Relaxed structures from a DFT study of interstitial Pt in PbZrO3 (Pbam)

They can include metastable forms and reference structures, such as a clean host or a free molecule. Learned potentials proposed many of the starting structures, and made any amorphous part.

A periodic cell (O96Pb32PtZr32, charge +5, atomic moments summing to 0.9 μB), relaxed in r2SCAN with forces of up to 0.10 eV/Å left:
161
Lattice="0 11.8259 -8.2202 0 -11.8259 -8.2202 -11.8314 0 -8.2202" pbc="T T T"
O -8.915 0.049 -22.389
O -10.463 -1.886 -20.548
Pb -10.456 1.331 -20.546
O -10.158 4.067 -20.548
O -5.94 -0.009 -18.886
O -8.916 0.05 -18.709
Zr -10.438 -7.355 -18.499
Zr -7.43 1.496 -18.501
Zr -10.399 4.455 -18.518
Zr -10.255 -1.467 -18.424
O -11.624 2.776 -18.284
O -5.723 2.827 -18.253
O -11.659 -8.993 -18.227
O -9.029 -3.068 -18.224
O -6.098 -2.83 -18.227
O -8.686 3.096 -18.234
Pb -10.565 -10.262 -16.515
Pb -7.192 -1.562 -16.513
O -4.771 -1.083 -16.458
O -1.155 1.088 -16.457
Pb -7.692 4.419 -16.455
Pb -10.065 7.408 -16.454
Pb -7.692 -7.408 -16.422
O -10.073 -7.048 -16.432
O -7.682 -4.776 -16.433
Pb -10.067 -4.42 -16.418
O -10.656 -1.123 -16.437
O -7.101 1.126 -16.439
Pb -4.662 1.513 -16.445
Pb -10.564 1.563 -16.361
O -10.074 4.778 -16.443
O -7.682 7.05 -16.443
O -3.181 -3.072 -14.716
O -8.728 3.07 -14.652
O -2.743 3.077 -14.716
O -9.026 8.76 -14.651
O -11.624 -9.049 -14.594
O -8.684 -8.727 -14.641
O -9.071 -3.095 -14.644
O -6.133 -2.772 -14.595
O -11.657 2.832 -14.648
O -0.233 -2.75 -14.513
Zr -4.482 -1.525 -14.47
Zr -1.441 1.529 -14.469
O -5.69 2.753 -14.512
Zr -10.254 10.359 -14.451
Zr -7.43 -10.33 -14.374
Zr -10.399 -7.371 -14.357
Zr -4.497 -7.383 -14.361
Zr -7.356 -4.453 -14.357
Zr -10.326 -1.495 -14.373
O -2.963 0.003 -14.371
Zr -7.502 1.468 -14.45
Zr -4.458 4.442 -14.431
Zr -10.437 4.471 -14.376
Zr -7.318 7.358 -14.376
O -5.89 -5.88 -14.195
O -8.841 -0.048 -14.168
O -5.886 5.894 -14.215
O -8.878 -5.911 -14.037
O -11.817 0.011 -13.992
O -8.878 5.915 -14.034
O -2.967 -5.84 -13.909
O -5.913 0.046 -13.897
O -0.012 -0.042 -13.895
O -2.959 5.845 -13.907
Pb -4.742 -10.373 -12.328
O -7.269 -9.959 -12.328
O -4.288 -7.756 -12.327
Pb -7.695 -7.386 -12.327
Pb -1.772 -7.399 -12.329
Pb -4.161 -4.483 -12.326
Pb -10.059 -4.441 -12.328
O -7.596 -4.062 -12.328
O -1.633 -3.833 -12.327
O -10.49 -1.867 -12.327
Pb -0.822 -1.7 -12.327
O -4.223 -1.628 -12.328
Pb -7.298 -1.331 -12.328
Pt -2.964 0.001 -12.328
Pb -10.666 1.46 -12.326
O -1.707 1.631 -12.329
Pb -5.103 1.708 -12.328
O -7.293 1.889 -12.328
O -4.29 3.84 -12.328
O -10.217 4.109 -12.327
Pb -7.731 4.482 -12.328
Pb -1.766 4.485 -12.325
Pb -10.025 7.345 -12.328
Pb -4.153 7.401 -12.325
O -7.538 7.719 -12.328
O -4.594 9.994 -12.328
Pb -7.091 10.37 -12.328
O -5.913 0.046 -10.76
O -0.012 -0.04 -10.76
O -2.965 -5.841 -10.749
O -11.818 0.011 -10.662
O -2.959 5.844 -10.746
O -8.877 -5.912 -10.618
O -8.878 5.913 -10.622
O -5.889 -5.879 -10.462
O -8.841 -0.049 -10.487
O -0.034 5.883 -10.461
O -0.038 -5.891 -10.441
O -5.885 5.896 -10.443
Zr -1.538 -10.355 -10.293
Zr -4.498 -7.382 -10.294
Zr -7.357 -4.453 -10.298
Zr -10.327 -1.495 -10.281
O -2.964 0.002 -10.284
Zr -7.319 7.358 -10.28
Zr -1.426 7.385 -10.294
Zr -4.388 10.358 -10.293
Zr -1.467 -4.439 -10.225
Zr -4.483 -1.526 -10.186
Zr -7.502 1.468 -10.206
Zr -1.442 1.529 -10.187
Zr -4.459 4.441 -10.225
O -6.135 -2.772 -10.06
O -0.236 -2.748 -10.143
O -5.691 2.753 -10.145
O -2.75 -8.697 -10.038
O -9.072 -3.096 -10.012
O -8.73 3.068 -10.003
O -3.175 8.7 -10.04
O -0.204 9.002 -10.032
O -3.183 -3.073 -9.939
O -2.743 3.077 -9.942
Pb -1.702 -7.432 -8.254
Pb -4.22 7.432 -8.255
O -4.132 -7.033 -8.229
O -1.793 -4.79 -8.207
Pb -4.222 -4.392 -8.178
Pb -1.263 -1.51 -8.205
O -10.656 -1.123 -8.218
O -4.771 -1.083 -8.198
O -7.101 1.126 -8.217
O -1.155 1.089 -8.198
Pb -4.663 1.511 -8.21
Pb -1.703 4.397 -8.182
O -4.133 4.789 -8.207
O -1.792 7.038 -8.229
Pb -1.262 10.318 -8.228
Pb -7.192 -1.563 -8.14
O -3.172 -3.122 -6.398
O -6.095 -2.832 -6.429
O -0.201 -2.825 -6.403
O -5.721 2.824 -6.401
O -2.747 3.131 -6.394
Zr -1.466 7.388 -6.209
Zr -1.426 -4.441 -6.141
Zr -4.388 -1.468 -6.141
Zr -1.538 1.471 -6.142
O -0.033 -5.942 -5.975
O -2.964 0.003 -6.033
O -0.04 5.933 -5.992
O -5.94 -0.009 -5.77
O -1.636 -4.068 -4.108
Pb -1.183 -1.449 -4.108
O -1.328 1.835 -4.107
O -2.964 0.003 -2.182

A periodic cell (O48Pb16PtZr16, charge +2), relaxed in r2SCAN with forces of up to 0.25 eV/Å left:
81
Lattice="-5.9157 0 8.2202 5.9157 0 8.2202 0 11.8259 0" pbc="T T T"
O -0.154 8.993 1.722
O 0.133 2.884 1.999
Zr -1.422 7.387 2.043
Zr 1.425 4.515 2.124
Zr 1.452 10.279 2.114
O 0.006 5.95 2.276
O -0.011 11.811 2.426
Pb 1.168 1.474 3.986
Pb -1.778 4.452 4.031
O -1.37 1.836 4.098
O 1.656 4.059 4.143
O -1.66 7.768 4.073
O 1.368 9.992 4.117
Pb 1.776 7.386 4.192
Pb -1.169 10.357 4.228
O 0.011 0.02 5.788
O -2.955 5.912 5.781
O 2.967 5.903 5.828
O -0.01 5.881 5.939
Zr -1.454 1.552 6.102
Zr -1.428 7.319 6.091
O -2.954 11.824 6.14
O 2.967 11.817 6.069
Zr 4.365 1.452 6.17
Zr 1.421 4.445 6.172
O -0.137 8.946 6.215
Zr 1.546 10.378 6.172
O -2.8 3.086 6.389
O -3.129 8.735 6.388
O 2.812 8.763 6.444
O 0.15 2.839 6.496
O 3.077 3.042 6.466
Pt -2.96 0.003 8.219
O -1.316 1.219 8.218
O 4.705 1.235 8.218
Pb 1.327 1.527 8.215
Pb -4.824 2.023 8.212
Pb -1.778 4.324 8.215
Pb 4.122 4.394 8.213
O -4.246 4.646 8.217
O 1.763 4.81 8.218
O 4.149 7.024 8.218
O -1.673 7.185 8.219
Pb 1.791 7.442 8.224
Pb -4.143 7.501 8.223
Pb -1.095 9.809 8.219
Pb 4.589 10.31 8.227
O -4.604 10.61 8.218
O 1.212 10.586 8.217
O 0.158 2.829 9.945
O -2.794 3.091 10.048
O 3.092 3.056 9.976
O -3.119 8.742 10.047
O 2.829 8.78 9.98
O -0.125 8.935 10.218
O -2.962 0.004 10.297
Zr -1.454 1.55 10.331
Zr 4.367 1.453 10.265
Zr 1.421 4.443 10.263
Zr -1.428 7.315 10.348
Zr 1.548 10.379 10.264
O 2.957 0.004 10.363
O -0.021 5.866 10.499
O 0.004 0.013 10.649
O 2.953 5.918 10.608
O -2.96 5.914 10.653
Pb -1.169 10.356 12.222
O -1.373 1.834 12.337
O 1.658 4.062 12.293
Pb 1.772 7.382 12.256
O 1.371 9.995 12.318
Pb 1.168 1.478 12.441
Pb -1.772 4.453 12.393
O -1.661 7.766 12.364
O -0.004 11.818 14.006
O 0.021 5.965 14.158
Zr 1.425 4.514 14.309
Zr 1.452 10.28 14.324
O 0.119 2.896 14.437
Zr -1.421 7.387 14.396
O -0.164 9.005 14.707

A periodic cell (O48Pb16PtZr16, charge -2), relaxed in r2SCAN with forces of up to 0.12 eV/Å left:
81
Lattice="-5.9157 0 8.2202 5.9157 0 8.2202 0 11.8259 0" pbc="T T T"
O 0.129 2.888 1.869
O -0.193 9.002 1.894
Zr 1.415 4.492 2.031
Zr -1.426 7.421 2.039
O 0.005 5.954 2.206
O 0.03 0.042 2.416
O -1.674 1.718 4.109
Pb 0.984 1.736 4.103
O 1.705 4.189 4.108
Pb -1.842 4.499 4.1
Pb 1.743 7.451 4.115
O -1.682 7.777 4.108
O 1.091 9.758 4.107
Pb -1.181 10.278 4.108
O -2.928 5.881 5.737
O 0.027 0.038 5.809
O 3.013 5.859 5.926
O 0.016 5.962 6.01
Zr 1.551 10.44 6.085
Zr -1.552 1.47 6.173
Zr 4.399 1.453 6.192
Zr 1.417 4.488 6.185
Zr -1.426 7.419 6.178
Zr -4.392 10.371 6.21
O 2.74 8.719 6.307
O -0.198 9.003 6.318
O -2.894 11.758 6.271
O 0.125 2.892 6.358
O -3.179 8.698 6.415
O 3.094 3.045 6.457
O -2.83 3.052 6.5
O 3.013 11.744 6.741
Pb 1.721 7.532 8.15
O -1.087 1.145 8.192
Pb -4.629 1.449 8.242
Pb 1.269 1.461 8.198
Pb 4.153 4.367 8.17
O -4.161 4.833 8.212
O 1.75 4.829 8.226
O -1.777 7.096 8.214
O 4.138 7.096 8.222
Pb -1.324 10.42 8.196
Pb 4.589 10.418 8.239
O -4.822 10.544 8.239
O 1.107 10.537 8.193
O 4.833 1.139 8.25
Pb -1.76 4.355 8.265
Pb -4.191 7.527 8.291
O -2.921 11.752 9.667
O 3.091 3.057 9.942
O 0.12 2.896 9.981
O -2.816 3.048 9.987
O 2.743 8.701 10.02
O -3.165 8.732 10.123
O -0.19 8.996 10.177
Zr 1.526 10.369 10.225
O 3.02 11.76 10.17
Zr -1.535 1.436 10.259
Zr 4.364 1.471 10.264
Zr 1.409 4.428 10.258
Zr -1.429 7.352 10.252
Zr -4.364 10.441 10.349
O 0.024 5.93 10.432
O -2.917 5.874 10.514
O 0.089 0.068 10.561
O 2.982 5.884 10.698
Pt -2.727 0.284 12.35
Pb 1.171 1.46 12.32
O -1.07 2.077 12.332
O 1.647 4.044 12.329
Pb -1.771 4.47 12.323
Pb 1.823 7.381 12.332
O -1.686 7.63 12.329
Pb -1 10.038 12.327
O 1.512 10.115 12.328
O 0.098 0.076 14.09
O 0.036 5.941 14.226
Zr 1.413 4.43 14.399
Zr -1.427 7.351 14.404
O -0.199 9.004 14.476
O 0.114 2.91 14.684

A periodic cell (O96Pb32PtZr32, charge -2), relaxed in r2SCAN:
161
Lattice="0 11.8259 -8.2202 0 -11.8259 -8.2202 -11.8314 0 -8.2202" pbc="T T T"
O -11.714 0.071 -22.304
O -10.334 -1.778 -20.55
Pb -10.636 1.428 -20.554
O -10.216 4.07 -20.549
O -5.873 0.021 -18.887
O -11.71 0.074 -18.796
O -11.827 5.919 -18.655
O -11.784 -5.887 -18.631
O -8.769 -0.075 -18.61
Zr -10.397 -7.387 -18.492
Zr -10.259 -1.457 -18.465
Zr -7.426 1.466 -18.487
Zr -10.415 4.442 -18.492
O -11.639 -8.994 -18.263
O -9.097 -3.16 -18.253
O -6.137 -2.814 -18.306
O -5.742 2.835 -18.307
O -8.709 3.066 -18.245
O -11.683 2.88 -18.134
Pb -10.094 7.436 -16.454
Pb -10.602 -10.314 -16.429
Pb -7.65 -7.461 -16.432
O -10.035 -7.007 -16.439
O -7.699 -4.788 -16.442
Pb -10.094 -4.39 -16.425
Pb -7.13 -1.524 -16.407
O -10.641 -1.207 -16.436
O -4.817 -1.22 -16.444
O -7.094 1.134 -16.448
Pb -4.643 1.443 -16.39
Pb -10.596 1.512 -16.444
Pb -7.65 4.365 -16.449
O -10.032 4.821 -16.44
O -7.699 7.037 -16.437
O -10.64 10.619 -16.444
O -2.892 -0.104 -14.987
O -11.68 -8.951 -14.734
O -2.784 3.045 -14.675
O -8.691 3.093 -14.697
O -8.704 -8.756 -14.632
O -9.059 -3.123 -14.61
O -3.169 -3.096 -14.56
O -6.108 -2.829 -14.643
O -11.636 2.831 -14.616
O -5.755 2.842 -14.6
O -9.093 8.668 -14.628
O -0.206 -2.795 -14.52
Zr -7.426 -10.36 -14.394
Zr -10.416 -7.385 -14.387
Zr -4.485 -7.396 -14.392
Zr -7.326 -4.451 -14.391
Zr -10.316 -1.493 -14.395
Zr -7.49 1.444 -14.397
Zr -1.52 1.431 -14.395
Zr -10.396 4.441 -14.387
Zr -4.486 4.473 -14.407
Zr -7.342 7.377 -14.385
Zr -10.258 10.367 -14.416
Zr -4.362 -1.405 -14.302
O -8.9 -0.007 -14.313
O -11.786 5.937 -14.251
O -8.771 11.753 -14.272
O -11.828 -5.909 -14.223
O -5.886 -5.903 -14.217
O -5.912 5.919 -14.239
O -2.897 -5.973 -14.067
O -5.919 0.008 -14.057
O -2.951 5.905 -14.065
O -8.853 -5.931 -13.995
O -11.808 -0.003 -13.978
O -8.843 5.879 -13.97
Pb -4.776 -10.341 -12.33
O -7.24 -10.01 -12.331
O -4.222 -7.741 -12.33
Pb -7.734 -7.387 -12.333
Pb -1.798 -7.341 -12.331
Pb -10.028 -4.423 -12.33
Pb -4.165 -4.444 -12.325
O -1.652 -4.175 -12.33
O -7.532 -4.07 -12.33
O -4.845 -2.082 -12.33
O -10.427 -1.816 -12.33
Pb -0.992 -1.777 -12.331
Pb -7.115 -1.545 -12.329
Pt -2.744 0.283 -12.317
Pb -10.606 1.427 -12.329
Pb -4.949 1.743 -12.332
O -7.576 1.762 -12.33
O -1.045 2.063 -12.327
O -10.169 4.047 -12.33
O -4.223 4.142 -12.33
Pb -7.731 4.444 -12.33
Pb -1.754 4.472 -12.333
Pb -10.003 7.402 -12.327
Pb -4.109 7.391 -12.331
O -7.569 7.759 -12.33
O -4.546 9.979 -12.33
Pb -7.098 10.353 -12.33
O -8.851 -5.933 -10.664
O -11.811 -0.004 -10.679
O -8.843 5.878 -10.688
O -2.896 -5.975 -10.593
O -5.921 0.006 -10.601
O -2.951 5.905 -10.596
O -5.882 -5.899 -10.442
Zr -4.363 -1.407 -10.359
O -5.912 5.92 -10.419
Zr -4.485 -7.398 -10.267
Zr -7.327 -4.452 -10.268
Zr -1.418 -4.472 -10.255
Zr -10.317 -1.493 -10.264
O -8.902 -0.006 -10.348
Zr -7.491 1.444 -10.264
Zr -1.509 1.442 -10.255
Zr -4.484 4.474 -10.253
Zr -7.342 7.376 -10.275
Zr -1.425 7.388 -10.27
Zr -4.397 10.358 -10.274
O -0.172 8.983 -10.184
O -3.173 -3.102 -10.103
O -0.21 -2.792 -10.14
O -5.756 2.844 -10.057
O -2.786 -8.783 -9.97
O -9.06 -3.125 -10.05
O -6.11 -2.828 -10.017
O -2.785 3.046 -9.978
O -8.693 3.092 -9.963
O -3.167 8.721 -10.021
O -2.886 -0.105 -9.692
O -1.077 -10.714 -8.262
Pb -4.18 -4.33 -8.25
Pb -7.127 -1.522 -8.253
Pb -1.336 -1.418 -8.259
Pb -4.646 1.452 -8.273
Pb -1.744 -7.473 -8.211
O -4.159 -7.041 -8.224
O -1.764 -4.723 -8.223
O -4.811 -1.223 -8.217
O -7.092 1.135 -8.212
O -1.075 1.109 -8.175
Pb -1.743 4.359 -8.225
O -4.159 4.787 -8.215
O -1.764 7.102 -8.217
Pb -4.18 7.496 -8.188
Pb -1.339 10.409 -8.185
O -2.782 3.045 -6.467
O -3.166 -3.105 -6.417
O -6.134 -2.816 -6.354
O -5.737 2.832 -6.358
O -0.172 -2.842 -6.257
Zr -1.425 -4.437 -6.17
Zr -4.395 -1.467 -6.166
Zr -1.418 7.355 -6.185
O -2.922 -0.039 -6.102
Zr -1.514 1.458 -6.144
O -5.873 0.02 -5.775
O -1.705 -4.111 -4.11
Pb -1.121 -1.521 -4.11
O -1.362 1.834 -4.109
O -2.926 -0.038 -2.112
Zr -1.514 1.457 -2.073

A periodic cell (O96Pb32PtZr32, charge -2), relaxed in r2SCAN:
161
Lattice="0 11.8259 -8.2202 0 -11.8259 -8.2202 -11.8314 0 -8.2202" pbc="T T T"
O -8.882 -0.019 -22.449
O -11.78 0.044 -22.208
Pb -10.713 1.465 -20.629
O -10.212 4.112 -20.559
O -10.466 -1.871 -20.547
O -11.817 0.018 -18.873
O -5.917 0.03 -18.895
O -11.821 -5.895 -18.67
O -8.861 -0.049 -18.7
O -11.756 6.009 -18.681
Zr -10.326 -1.457 -18.508
Zr -7.512 1.475 -18.524
Zr -10.439 4.431 -18.483
O -9.113 -3.131 -18.276
O -6.094 -2.845 -18.303
O -11.788 2.934 -18.296
O -5.883 2.964 -18.326
O -11.712 -8.967 -18.195
O -8.812 3.037 -18.241
Pb -4.566 1.352 -17.007
Pb -7.7 -7.428 -16.459
Pb -10.093 -4.377 -16.456
O -4.685 -1.171 -16.466
O -7.184 1.211 -16.482
Pb -10.101 7.419 -16.473
Pb -10.684 -10.301 -16.402
O -10.094 -7.041 -16.44
O -7.711 -4.798 -16.447
Pb -4.25 -4.3 -16.368
O -10.653 -1.149 -16.443
O -1.252 1.115 -16.42
Pb -7.639 4.295 -16.383
O -10.154 4.824 -16.446
O -7.69 7.092 -16.444
O -10.687 10.655 -16.422
Pb -7.164 -1.501 -16.277
Pb -10.343 1.513 -16.217
O -5.942 -3.031 -14.776
O -8.876 2.937 -14.809
O -8.947 -2.975 -14.676
O -11.649 -9.044 -14.585
O -8.702 -8.713 -14.629
O -3.221 -3.143 -14.591
O -0.244 -2.784 -14.553
O -11.658 2.786 -14.584
O -9.106 8.699 -14.622
O -6.314 3.401 -14.46
O -2.517 3.384 -14.533
Zr -7.496 -10.361 -14.388
Zr -10.442 -7.376 -14.39
Zr -4.508 -7.38 -14.373
Zr -7.345 -4.447 -14.379
Zr -10.305 -1.464 -14.379
Zr -4.43 -1.373 -14.383
Zr -1.661 1.4 -14.377
Zr -7.284 1.464 -14.391
Pt -4.42 1.807 -14.406
Zr -10.413 4.441 -14.392
Zr -4.491 4.506 -14.389
Zr -7.352 7.402 -14.39
Zr -10.323 10.341 -14.378
O -2.53 -0.535 -14.28
O -9.091 0.197 -14.349
O -5.968 -5.972 -14.205
O -6.418 -0.49 -14.218
O -5.803 6.109 -14.165
O -8.79 5.802 -14.058
O -8.926 -5.88 -14.017
O -2.975 -5.916 -13.999
O -3.02 6.019 -13.993
Pb -10.556 1.442 -12.464
Pb -4.764 -10.366 -12.439
O -7.31 -9.977 -12.351
Pb -7.746 -7.386 -12.354
Pb -1.805 -7.36 -12.361
Pb -4.121 -4.396 -12.388
Pb -1.244 -1.489 -12.428
Pb -7.587 4.383 -12.438
Pb -1.762 4.385 -12.436
O -4.603 9.98 -12.354
O -4.266 -7.75 -12.331
O -1.659 -4.079 -12.327
O -7.526 -4.047 -12.338
O -10.467 -1.784 -12.334
O -4.644 -1.732 -12.342
O -7.455 1.753 -12.337
O -1.434 1.781 -12.339
O -10.19 4.024 -12.343
O -4.276 4.173 -12.304
Pb -4.165 7.329 -12.335
Pb -10.031 7.402 -12.288
O -7.603 7.758 -12.337
Pb -7.13 10.381 -12.313
Pb -10.064 -4.472 -12.243
Pb -7.179 -1.459 -12.21
Pb -4.457 1.554 -11.751
O -8.865 -5.905 -10.674
O -2.944 -5.932 -10.66
O -5.956 0 -10.577
O -8.897 5.91 -10.618
O -2.946 5.911 -10.588
O -5.867 -5.84 -10.457
O -5.942 5.927 -10.452
O -8.899 -0.009 -10.361
O -2.96 -0.029 -10.42
Zr -4.509 -7.356 -10.292
Zr -7.334 -4.457 -10.274
Zr -1.429 -4.451 -10.282
Zr -4.391 -1.494 -10.256
Zr -7.507 1.475 -10.274
Zr -10.398 4.442 -10.31
Zr -4.493 4.521 -10.254
Zr -7.365 7.389 -10.275
Zr -1.432 7.381 -10.271
Zr -4.405 10.287 -10.321
Zr -10.344 -1.471 -10.248
Zr -1.442 1.459 -10.208
O -9.089 -3.108 -10.061
O -3.17 -3.108 -10.051
O -5.8 2.876 -10.06
O -0.196 9.018 -10.127
O -2.855 -8.798 -9.985
O -0.182 -2.851 -9.98
O -6.12 -2.809 -10.018
O -2.869 3.006 -10.02
O -8.758 3.061 -9.959
O -3.132 8.748 -10.011
Pb -1.7 -7.424 -8.276
Pb -1.776 4.358 -8.257
O -4.169 -7.021 -8.215
O -1.798 -4.778 -8.218
Pb -4.18 -4.402 -8.199
Pb -7.155 -1.506 -8.236
Pb -1.195 -1.534 -8.204
O -4.752 -1.119 -8.221
O -1.272 1.119 -8.198
O -7.117 1.161 -8.206
Pb -4.716 1.535 -8.176
O -4.175 4.758 -8.2
O -1.723 7.081 -8.206
Pb -1.342 10.333 -8.152
O -3.126 -3.038 -6.438
O -0.141 -2.853 -6.418
O -6.148 -2.768 -6.417
O -5.716 2.784 -6.356
O -2.772 3.113 -6.424
Zr -4.405 -1.468 -6.169
Zr -1.553 1.459 -6.17
Zr -1.436 7.375 -6.178
Zr -1.436 -4.429 -6.148
O -0.081 -5.962 -6.01
O -3.064 0.07 -5.985
O -0.015 5.904 -5.979
O -5.952 0.012 -5.778
O -0.082 -0.039 -5.794
O -1.641 -4.066 -4.112
O -1.392 1.854 -4.112
Pb -1.175 -1.475 -4.046
O 0.001 0.017 -2.432
O -2.925 -0.054 -2.227
Zr -1.499 1.47 -2.108

A periodic cell (O48Pb16PtZr16, charge -2), relaxed in r2SCAN with forces of up to 0.14 eV/Å left:
81
Lattice="-5.9157 0 8.2202 5.9157 0 8.2202 0 11.8259 0" pbc="T T T"
O 0.063 2.934 1.804
O -0.12 8.983 1.896
Zr 1.454 4.536 2.028
Zr -1.406 7.408 2.026
O -0.002 5.948 2.23
O -0.033 0.004 2.317
Pb 1.512 1.585 3.527
Pb -1.218 10.387 3.96
O -1.524 1.792 4.094
O 1.669 4.147 4.066
O -1.642 7.777 4.112
O 1.331 10.162 4.103
Pb 1.752 7.426 4.215
Pb -1.606 4.439 4.259
O 2.931 6.006 5.719
O -2.896 5.86 5.829
O 0.106 6.044 5.839
O -3.123 0.164 6.009
O -0.439 11.401 5.966
Zr 4.215 1.443 6.139
Zr -1.382 7.406 6.15
Zr 1.52 10.49 6.141
O 3.43 11.288 6.076
Zr -1.435 1.462 6.152
Pt 1.371 1.771 6.197
O -0.366 3.377 6.239
Zr 1.474 4.481 6.163
Zr -4.378 10.373 6.159
O 3.456 3.457 6.311
O 2.706 8.698 6.33
O -3.044 8.834 6.439
O -2.979 2.959 6.484
O -0.022 8.862 6.524
Pb -4.631 1.584 8.038
Pb 1.657 7.554 8.145
Pb -1.193 10.33 8.077
Pb 4.613 10.438 8.146
O 4.613 1.169 8.166
O -1.29 1.26 8.208
Pb -1.721 4.254 8.166
O -4.267 4.8 8.184
O 1.742 4.808 8.191
O -1.731 7.058 8.194
O 4.203 7.117 8.193
Pb -4.082 7.443 8.24
O -4.745 10.685 8.19
O 1.286 10.666 8.216
Pb 4.218 4.452 8.291
Pb 1.433 1.395 8.819
O 3.036 3.041 9.944
O -2.93 2.991 9.976
O -3.092 8.788 9.957
O -0.109 8.971 9.968
O 0.009 3.019 10.067
O 2.78 8.726 10.082
Zr -4.382 10.337 10.221
Zr -1.49 1.479 10.252
Zr 4.421 1.509 10.284
Zr 1.435 4.504 10.293
Zr -1.41 7.399 10.275
Zr 1.498 10.317 10.305
O 2.999 11.787 10.339
O -2.952 11.817 10.383
O -2.978 5.98 10.528
O 0.092 6.034 10.469
O 0.039 0.063 10.551
O 2.985 5.934 10.62
Pb 1.836 7.364 12.222
O -1.605 1.781 12.32
O 1.639 4.126 12.318
O -1.619 7.793 12.302
O 1.409 10.02 12.333
Pb -1.226 10.385 12.444
Pb -1.725 4.435 12.468
Pb 1.33 1.495 12.619
O 0.023 0.072 13.983
O -0.064 5.892 14.188
Zr 1.418 4.468 14.356
Zr -1.435 7.433 14.37
O 0.173 2.775 14.47
O -0.203 9.073 14.518
